DFT results

Within PET-OMat-S+D3(BJ) (machine-learned potential), Zr2N2S in P-3m1 (+2.4% biaxial strain in the (11-20) plane, other dimensions held) (remark: without LO-TO splitting) is found to have a highest zone-center phonon of 558 cm⁻¹. the yttrium scandium nitride YScN2 in P4/mmm (+1.8% shear strain between [001] and [110]) was studied in DFT-PBE (remark: without LO-TO splitting), where its highest zone-center phonon equals 512 cm⁻¹. Si3C5 in P-43m was studied in PET-OMAD-S (machine-learned potential) (remark: without LO-TO splitting), where its highest zone-center phonon equals 911 cm⁻¹. Within DFT-PBE, Zn5SSe3Te in Imm2 (-0.8% biaxial strain in the (001) plane) (remark: without LO-TO splitting) is found to have a highest zone-center phonon of 281 cm⁻¹. Within PET-OMAD-S (machine-learned potential), ordered Ga0.5Al0.5P in P3m1 (at 6 GPa) (remark: without LO-TO splitting) is found to have a highest zone-center phonon of 472 cm⁻¹. intermetallic RuCo3 in Cmmm was studied in MACE-MPA-0 (machine-learned potential) (remark: without LO-TO splitting), where its highest zone-center phonon equals 208 cm⁻¹. Within DFT-r2SCAN, ordered In0.25Ga0.5Al0.25Sb in Pmm2 (at 2 GPa) (remark: without LO-TO splitting) is found to have a highest zone-center phonon of 337 cm⁻¹. Within DFT-PBE, a sheet of TiS2 (remark: without LO-TO splitting) is found to have a highest zone-center phonon of 374 cm⁻¹. Within DFT-PBEsol, HfTiO4 in P4/mmm (on the lattice of HfZrO4) (remark: without LO-TO splitting) is found to have a highest zone-center phonon of 633 cm⁻¹. intermetallic Cu2NiIn in F-43m was studied in PET-OMat-S (machine-learned potential) (remark: without LO-TO splitting), where its highest zone-center phonon equals 206 cm⁻¹. Within PET-OMat-S (machine-learned potential), intermetallic BaMnSn2 in I4/mmm (remark: without LO-TO splitting) is found to have a highest zone-center phonon of 208 cm⁻¹. intermetallic TiTaRu2 in Fm-3m was studied in revPBE (remark: without LO-TO splitting), where its highest zone-center phonon equals 214 cm⁻¹. Ca2BiTaO6 in P4/mmm was studied in MACE-MPA-0 (machine-learned potential) (remark: without LO-TO splitting), where its highest zone-center phonon equals 789 cm⁻¹. AlIn2As2Sb in Imm2 (+2% uniaxial strain along [001], other dimensions held) was studied in DFT (LDA) (remark: without LO-TO splitting), where its highest zone-center phonon equals 328 cm⁻¹. Within MACE-MPA-0+D3(BJ) (machine-learned potential), GeTeO4 in Cmmm (remark: without LO-TO splitting) is found to have a highest zone-center phonon of 634 cm⁻¹. rutile GeO2 in P4_2/mnm was studied in rigid-ion Morse (force field) (remark: without LO-TO splitting), where its highest zone-center phonon equals 975 cm⁻¹. As measured, it has a highest zone-centre phonon of 873 cm⁻¹ (rutile-type, 300 K, micro-Raman spectroscopy). SiZrN2 in P4/mmm was studied in PET-OMAD-S (machine-learned potential) (remark: without LO-TO splitting), where its highest zone-center phonon equals 564 cm⁻¹. Within DFT-PBEsol, the tin strontium tantalum oxide SnSrTa2O6 in P4/mmm (remark: without LO-TO splitting) is found to have a highest zone-center phonon of 677 cm⁻¹. Within rigid-ion Morse (force field), MgSiO3 in R3c (remark: without LO-TO splitting) is found to have a highest zone-center phonon of 950 cm⁻¹. In experiments on MgSiO3 (R-3), the highest zone-centre phonon is 802 cm⁻¹ (powder, 293 K, Raman spectroscopy). intermetallic InSn in Cmme (at 1.5 GPa) was studied in MACE-MPA-0 (machine-learned potential) (remark: doubtful: it relaxed to a cell whose proportions differ from the given one's by over 8%; without LO-TO splitting), where its highest zone-center phonon equals 109 cm⁻¹. Within DFT-r2SCAN, ordered W0.5Mo0.5O3 in P4cc (-1.5% biaxial strain in the (100) plane) (remark: without LO-TO splitting) is found to have a highest zone-center phonon of 1062 cm⁻¹. NiCo3Sb3As5 in Pm was studied in PET-OMat-S (machine-learned potential) (remark: without LO-TO splitting), where its highest zone-center phonon equals 294 cm⁻¹. wurtzite CdS (+2.4% biaxial strain in the (11-20) plane, other dimensions held) was studied in DFT-PBEsol (remark: without LO-TO splitting), where its highest zone-center phonon equals 275 cm⁻¹. In the lab, CdS (F-43m) shows a highest zone-centre phonon of 246 cm⁻¹ (film, 4.1 nm, 100 K, in situ resonant Raman). Within PBE+D3(BJ), FeS in P4/nmm (+1.6% biaxial strain in the (001) plane) (remark: without LO-TO splitting) is found to have a highest zone-center phonon of 407 cm⁻¹. 2H-CuInO2 in P63/mmc (-1.2% biaxial strain in the (0001) plane) was studied in r2SCAN+rVV10 (remark: without LO-TO splitting), where its highest zone-center phonon equals 737 cm⁻¹. When unstrained CuInO2 (3-layer polytype, R-3m) is measured, the highest zone-centre phonon is 678 cm⁻¹ (powder, Raman). Within PET-MAD-S 1.6 (machine-learned potential), In7CCl12 in R-3 (remark: without LO-TO splitting) is found to have a highest zone-center phonon of 265 cm⁻¹. Within DFT-PBEsol, GeSe2 in I-42d (+4.5% uniaxial strain along [001], other dimensions held) (remark: without LO-TO splitting) is found to have a highest zone-center phonon of 275 cm⁻¹. the indium scandium oxide InScO3 in P6_3/mmc was studied in MACE-MPA-0 (machine-learned potential) (remark: without LO-TO splitting), where its highest zone-center phonon equals 567 cm⁻¹. B2 AlNi in Pm-3m was studied in PET-MAD-S 1.6 (machine-learned potential) (remark: without LO-TO splitting), where its highest zone-center phonon equals 303 cm⁻¹. Within SevenNet-l3i5+D3(BJ) (machine-learned potential), the calcium aluminum tantalum oxide Ca2AlTaO6 in P4/mmm (remark: without LO-TO splitting) is found to have a highest zone-center phonon of 815 cm⁻¹. Within PET-OMAD-S (machine-learned potential), ordered Sc0.6Al0.4N in I4/mmm (remark: without LO-TO splitting) is found to have a highest zone-center phonon of 778 cm⁻¹. HfGeO4 in Cmmm was studied in WC (remark: without LO-TO splitting), where its highest zone-center phonon equals 790 cm⁻¹.